{"formula": "monoclinic CdAl2Se2Te2", "sg": "C2", "xc": "PBEsol", "bulk elastic modulus [GPa]": 34}
{"formula": "VNbCN", "sg": "P-6m2", "xc": "PBEsol", "bulk elastic modulus [GPa]": 264}
{"formula": "CoNi2Pd", "sg": "P2/m", "xc": "SevenNet-l3i5 (machine-learned potential)", "bulk elastic modulus [GPa]": 213}
{"formula": "CdZnAsI", "sg": "P3m1", "xc": "PBE+D3(BJ)", "bulk elastic modulus [GPa]": 31}
{"formula": "CuO", "sg": "P42/mmc", "xc": "RPBE", "bulk elastic modulus [GPa]": 131}
{"formula": "monoclinic GeZr2O6", "sg": "C2", "xc": "SevenNet-l3i5 (machine-learned potential)", "remark": "doubtful", "bulk elastic modulus [GPa]": 69}
{"formula": "tetragonal CsTlF2", "sg": "P4/mmm", "xc": "PET-MAD-S 1.6 (machine-learned potential)", "bulk elastic modulus [GPa]": 30}
{"formula": "tetragonal Sr2HfPbO6", "sg": "P4/mmm", "case": "external pressure of 6 GPa", "xc": "PET-OMat-S (machine-learned potential)", "bulk elastic modulus [GPa]": 163}
{"formula": "VNi3Si8", "sg": "Cmmm", "xc": "PET-OMat-S (machine-learned potential)", "bulk elastic modulus [GPa]": 134}
{"formula": "trigonal MgCd2S2Se", "sg": "P3m1", "xc": "SevenNet-l3i5 (machine-learned potential)", "bulk elastic modulus [GPa]": 49}
{"formula": "rhombohedral GaAlP2", "sg": "R3m", "xc": "PET-OMat-S+D3(BJ) (machine-learned potential)", "bulk elastic modulus [GPa]": 85}
{"formula": "monoclinic Ti2W2Cu", "sg": "Cm", "xc": "MACE-MPA-0 (machine-learned potential)", "bulk elastic modulus [GPa]": 148}
{"formula": "marcasite-type RuAs2", "sg": "Pnnm", "xc": "PET-MAD-S 1.6+D3(BJ) (machine-learned potential)", "bulk elastic modulus [GPa]": 147}
{"formula": "tetragonal Fe2CoPd2", "sg": "I4mm", "xc": "PET-OMat-S (machine-learned potential)", "bulk elastic modulus [GPa]": 163}
{"formula": "trigonal PbSi3C4", "sg": "P3m1", "xc": "PET-OMat-S (machine-learned potential)", "bulk elastic modulus [GPa]": 164}
{"formula": "rhombohedral AuSbO2", "sg": "R-3m", "xc": "MACE-MPA-0 (machine-learned potential)", "bulk elastic modulus [GPa]": 74}
{"formula": "cubic MnCoNi2", "sg": "F-43m", "xc": "PET-OMat-S (machine-learned potential)", "bulk elastic modulus [GPa]": 162}
{"formula": "m-ZrO2", "xc": "rigid-ion Morse (force field)", "bulk elastic modulus [GPa]": 196, "measured": "bulk modulus = 187 GPa (single crystal, average of single-crystal elastic constants from Brillouin scattering)"}
{"formula": "WC-type NbN", "sg": "P-6m2", "xc": "PBE", "bulk elastic modulus [GPa]": 314, "measured": "NbN (hexagonal epsilon, P63/mmc): bulk modulus = 373 GPa (ceramic, 300 K, ultrasonic measurements)"}
{"formula": "trigonal Mg2ZnS3", "sg": "P3m1", "xc": "PBE", "bulk elastic modulus [GPa]": 60}
{"formula": "cubic NdFeS3", "sg": "Pm-3m", "xc": "PET-OMat-S (machine-learned potential)", "bulk elastic modulus [GPa]": 86}
{"formula": "lonsdaleite (C)", "xc": "PBE", "bulk elastic modulus [GPa]": 433, "measured": "C (diamond, Fd-3m): bulk modulus = 443 GPa (298 K)"}
{"formula": "fcc La", "sg": "Fm-3m", "xc": "optB88-vdW", "bulk elastic modulus [GPa]": 29, "measured": "bulk modulus = 24.8 GPa (fcc)"}
{"formula": "tetragonal Sr2SnTiO6", "sg": "P4/mmm", "xc": "MACE-MPA-0 (machine-learned potential)", "bulk elastic modulus [GPa]": 155}